As measured, BiCuOSe (P4/nmm) has a bulk modulus of 83 GPa (powder, synchrotron XRD in diamond anvil cell). At the revPBE+D3 level, BiCuOSe in P4/nmm shows a bulk elastic modulus of 90 GPa.